Q: What does DFT-r2SCAN give for trigonal In3Pt4Y2 (space group P-3m1, trigonal)?
A: The density is 11.71 g/cm³, the mean distance to the nearest neighbour is 2.768 Å, the lattice constant a is 4.660 Å, the lattice constant c is 9.818 Å and the mean distance from the Pt site to its first shell of neighbours is 2.954 Å.

Task: estimate the DFT-r2SCAN result for Y3In3Si (space group Imm2) (on the lattice of La3In3Si) (remark: doubtful: the average over energy may be far from the value at the Fermi level itself, and can even change the other way).
Answer: density of states within about 0.2 eV of the Fermi level 0.639 states/eV per atom

Task: estimate the DFT (LDA) result for tetragonal CoCeSb2 (space group P4/nmm, tetragonal) (90° spin spiral).
Answer: largest spin moment on one atom 0.642 μB and energy relative to the parallel start 43.06 meV per Co atom

Task: estimate the MS-B86bl result for Mg2Sc6O (space group Fm-3m) (at 4.5 GPa).
Answer: density of states within about 0.2 eV of the Fermi level 0.950 states/eV per atom

Q: What does PBEsol+DMFT give for tetragonal In2Ni2Co2CdMg (space group P-4m2, tetragonal)?
A: The largest lasting moment of a d shell in the paramagnet is 0.494 μB, the largest instantaneous moment of a d shell is 1.422 μB and the mass enhancement of the quasiparticles is 1.806.

Q: What does DFT-PBEsol give for orthorhombic TlU2Se6 (space group Immm, orthorhombic) (+3.6% (001) biaxial strain)?
A: The volume is 26.4 Å³/atom.
Measurements on unstrained TlU2Se6 (Immm) find a volume of 26.97 Å³/atom (100 K, diffraction).

Q: What does DFT-PBEsol give for orthorhombic AlMn3B4 (space group Pmmm, orthorhombic) (-1% (001) biaxial strain)?
A: The net moment is 0.26 μB/atom.

Q: What does DFT-r2SCAN give for orthorhombic MoZrSi (space group Pnma, orthorhombic) (+0.75% (001) biaxial strain)?
A: The longest distance from Zr to its first shell of neighbours is 3.093 Å and the strain normal to the (001) plane is -0.453 %.

Q: What does DFT-r2SCAN give for Sr4Li3AgTe4F4 (space group I-42m) (-1% uniaxial strain along [110])?
A: The volume is 22.2 Å³/atom.

Q: What does DFT-HSE06 give for Cd5Mg3S7Te (space group Cm)?
A: The calculated band gap is 2.38 eV.

Task: estimate the DFT-PBEsol result for CoPd4In (space group Cmmm) (on the lattice of AuPd4In).
Answer: bulk modulus 124 GPa

Task: estimate the vdW-DF2 result for fluorite-type SnO2 (space group Fm-3m).
Answer: calculated band gap 0.00 eV
Experiment gives SnO2 (P42/mnm) a band gap of 3.5 eV (approximate).

Task: estimate the r²SCAN+rVV10 result for rhombohedral Sb3Se4 (space group R-3m, rhombohedral) (uniaxial strain ε = -3.6% along [11-20]).
Answer: density of states within about 0.2 eV of the Fermi level 0.255 states/eV per atom

Task: estimate the TPSS result for Ir3PtCu2 (space group P4mm).
Answer: density of states within about 0.2 eV of the Fermi level 1.027 states/eV per atom

Q: What does DFT-HSE06 give for triclinic CaGe2O5 (at 12 gigapascals)?
A: The lattice constant a is 5.245 Å, the lattice constant b is 5.458 Å, the lattice constant c is 6.715 Å, the density is 5.221 g/cm³, the mean distance to the nearest neighbour is 1.809 Å and the longest distance from Ge to its first shell of neighbours is 1.938 Å.
Experimentally, CaGe2O5 (P-1) has c = 6.862 Å (powder X-ray diffraction, on the paper's own axes). Experimentally, CaGe2O5 (phase not stated) at ambient pressure has a density of 4.86 g/cm³.

Q: What does rev-vdW-DF2 give for 3R-tungsten disulfide (uniaxial strain ε = +1% along [1-100])?
A: The energy relative to the unstrained cell is 1.132 meV/atom and the uniaxial stress, positive in tension is 2.214 GPa.

Task: estimate the PET-MAD-S 1.6 (machine-learned potential) result for KSnAs (space group P63mc) (-2% biaxial strain in the (10-10) plane).
Answer: volume 30.6 Å³/atom
In the lab, unstrained KSnAs (P63mc) shows a volume of 31.21 Å³/atom (diffraction).

Task: estimate the DFT-r2SCAN result for orthorhombic Ca4TeSF4 (space group Cmmm, orthorhombic) (uniaxially strained by +2.4% along [010], zero transverse strain).
Answer: mean distance to the nearest neighbour 2.527 Å, shortest distance from Ca to its first shell of neighbours 2.341 Å and longest distance from Ca to its first shell of neighbours 2.345 Å

Task: estimate the DFT-PBEsol result for tetragonal CdAg2GeS4 (space group I-42m, tetragonal).
Answer: elastic constant C33 83.16 GPa, elastic constant C44 23.80 GPa, Poisson's ratio (Hill average) 0.379, longitudinal speed of sound in a polycrystal 4.286 km/s, transverse speed of sound in a polycrystal 1.892 km/s and elastic Debye temperature 225.8 K

Task: estimate the DFT-PBEsol result for monoclinic AlCdAgTe3 (space group Cm, monoclinic) (-0.8% (001) biaxial strain) (remark: doubtful).
Answer: hole mass (harmonic mean over directions) 0.568 m_e

Task: estimate the LAK result for hexagonal ReMoTe4 (space group P-6m2, hexagonal).
Answer: density of states within about 0.2 eV of the Fermi level 0.555 states/eV per atom

Task: estimate the HISS result for Zr6Ge2N (space group P-31m) (-2% biaxial strain in the (11-20) plane).
Answer: calculated band gap 0.00 eV

Q: What does EV93 give for orthorhombic YbI2 (ytterbium(II) iodide) (space group Pnnm, orthorhombic) (shear strain of +3.6% between the [001] and [100] directions) (remark: 4f levels left out)?
A: The median energy of the optical transitions is 7.278 eV.

Task: estimate the DFT-HSE06 result for tetragonal Pd8Mo (space group I4/mmm, tetragonal) (+0.75% (001) biaxial strain).
Answer: calculated band gap 0.00 eV